DFT results

* tetragonal Mn2Mg3LiTe6 (P-4m2, No. 115): DFT (r2SCAN) D_calc 4.07 g cm⁻³, signed distance to the hull of all other phases (positive above) 63 meV atom⁻¹, atomization energy per atom 3.05 eV atom⁻¹, total DOS at the Fermi energy 0.23 per eV per atom
* orthorhombic NaKSe (Pnma, No. 62): hybrid DFT (HSE06) calculated Eg^dir 3.11 eV
* hexagonal Al3Pd2NiZr3 (P-62m, No. 189): DFT (r2SCAN) D_calc 6.77 g cm⁻³, atomization energy per atom 5.28 eV atom⁻¹, total DOS at the Fermi energy 0.29 per eV per atom
* cubic IrSBr (F-43m, No. 216): DFT (PBE) total magnetic moment per atom 0.0 Bohr magnetons per atom
* monoclinic BiSrO3: DFT (r2SCAN) formation energy -2.0 eV atom⁻¹
* orthorhombic Cu2NaKO4 (Cmcm, No. 63): r2SCAN+rVV10 formation energy -1.2 eV atom⁻¹
* Cr2SeCl8 (C2/m): r2SCAN+rVV10 atomic volume 24 A^3/atom
* monoclinic GaFeCs2S4 (C2/m, No. 12): DFT (r2SCAN) total magnetic moment per atom 0.0 Bohr magnetons per atom
* tetragonal Cu3EuPb2Sr2O8 (P4/mmm, No. 123): DFT (r2SCAN) calculated electronic band gap 0.1 eV
* tetragonal RuFeCa2B2 (P-4m2, No. 115): r2SCAN+rVV10 largest atom-resolved magnetic moment 1.98 μB, magnetisation μ0M 0.21 T, unsigned degree of spin polarisation at EF 51 %, energy by which FM order is favored over the best competing order 10 meV per magnetic atom
* Eu2IrSn (R3m): DFT (r2SCAN) atomic volume 26 A^3/atom
* tetragonal NpLuO4 (P4/mmm, No. 123): DFT (r2SCAN) (remark: the magnetic order is undecided) largest atom-resolved magnetic moment 1.91 μB, magnetisation μ0M 0.32 T, energy by which FM order is favored over the best competing order 1 meV per magnetic atom
* tetragonal RhFe3 (P4/mmm, No. 123): DFT (r2SCAN) largest atom-resolved magnetic moment 3.13 μB, magnetisation μ0M 2.22 T, unsigned degree of spin polarisation at EF 35 %, energy by which FM order is favored over the best competing order 153 meV per magnetic atom; vs experiment: Fe0.75Rh0.25 (alloy): saturation moment per atom 2.39 μB (0 K)
* monoclinic TaMn4S8 (Cm, No. 8): DFT (r2SCAN) formation energy -0.9 eV atom⁻¹
* fcc Sr: DFT (r2SCAN) D_calc 2.54 g cm⁻³, signed distance to the hull of all other phases (positive above) 0 meV atom⁻¹, atomization energy per atom 1.80 eV atom⁻¹, total DOS at the Fermi energy 0.69 per eV per atom; vs experiment: density 2.54 g/cm³ (given as specific gravity), cohesive energy 39.7 kcal/mol (heat of sublimation)
* CaPdF4 (I4/mcm): DFT (r2SCAN) formation energy -2.8 eV atom⁻¹
* CoSb3 skutterudite: hybrid DFT (HSE06) calculated Eg^dir 0.79 eV; vs experiment: band gap 0.03 eV (skutterudite, ultraviolet photoemission spectroscopy)
* orthorhombic HfCuCsS3 (Cmcm, No. 63): r2SCAN+rVV10 D_calc 5.61 g cm⁻³, signed distance to the hull of all other phases (positive above) -103 meV atom⁻¹, atomization energy per atom 4.98 eV atom⁻¹
* monoclinic Lu2O5Se (Cc, No. 9): r2SCAN+rVV10 total magnetic moment per atom 0.0 Bohr magnetons per atom
* B2 NiSi: DFT (r2SCAN) formation energy -0.2 eV atom⁻¹; vs experiment: NiSi (Pnma): formation enthalpy -85.9 kJ/mol
* tetragonal CaB3C (P4/mbm, No. 127): DFT (r2SCAN) modulus of elasticity in shear 148.1 GPa, Young's modulus (Y) 351 GPa
* BaSr2Al2HfO8 (P-3): hybrid DFT (HSE06) atomic volume 14 A^3/atom
* Mg3Co5B2 (Pbam), no spin: DFT (r2SCAN) formation energy 0.0 eV atom⁻¹
* cubic GaPdTiLi (F-43m, No. 216): r2SCAN+rVV10 atomic volume 14 A^3/atom
* monoclinic Fe3O4 (P21/m, No. 11): r2SCAN+U D_calc 4.98 g cm⁻³; vs experiment: Fe3O4 (Fd-3m): density 5.2 g/cm³ (293 K)
* FeVO3 (P-1): r2SCAN+U largest atom-resolved magnetic moment 3.70 μB, magnetisation μ0M 0.00 T, energy by which FM order is favored over the best competing order -152 meV per magnetic atom; vs experiment: FeVO3 (phase not stated): saturation moment per atom 0.03 μB (4.2 K, at 11 kG, weak net moment, vibrating coil magnetometer)
* Li2Sr4Mg6N7 (P3m1): r2SCAN+rVV10 ionisation energy of a free-standing layer 3.44 eV, work function difference ΔΦ between the two faces of a free-standing layer 0.75 eV, calculated Eg(monolayer) − Eg(bulk) 0.00 eV, areal magnetization of an isolated monolayer 0 μB per nm², energy per unit area required to peel a layer from the bulk 58.5 meV Å⁻²
* orthorhombic VIrO4 (P21212, No. 18): DFT (r2SCAN) atomic volume 10 A^3/atom
* tetragonal RhFe3N4 (I-42m, No. 121): DFT (r2SCAN) D_calc 6.91 g cm⁻³, signed distance to the hull of all other phases (positive above) 200 meV atom⁻¹, atomization energy per atom 4.76 eV atom⁻¹, total DOS at the Fermi energy 0.31 per eV per atom
* monoclinic CuCsSe3 (C2/c, No. 15): DFT (r2SCAN) total magnetic moment per atom 0.0 Bohr magnetons per atom
* hexagonal SrSb (P-6m2, No. 187): DFT (r2SCAN) atomic volume 38 A^3/atom
* orthorhombic CrGd2KS5 (Cmcm, No. 63): DFT (PBE) D_calc 4.48 g cm⁻³, atomization energy per atom 4.59 eV atom⁻¹